Simulation summary

Compound & Space group & Method & K$_{0}$ [GPa] & lab value \\
\hline
SrLaFeSnO6 & Pc & r2SCAN+U & 168 & - \\
GaLuBr & P$\bar{3}$m1 & DFT-r2SCAN & 26 & - \\
Ca3AlSb3 & Pnma & r2SCAN+rVV10 & 43 & bulk modulus = 39.1 GPa (polycrystal, 300 K, ultrasonic sound velocities) \\
B1 LuTe & - & DFT-r2SCAN & 72 & - \\
CoMgBaN$_{2}$ & C2/m & DFT-r2SCAN & 63 & - \\
Hf3Ni3Sb4 & I-43d & DFT-r2SCAN & 134 & - \\
Ti5N2 & C2/c & DFT-r2SCAN & 183 & - \\
Bi$_{2}$OsSc$_{6}$ & P$\bar{6}$2m & DFT-r2SCAN & 75 & - \\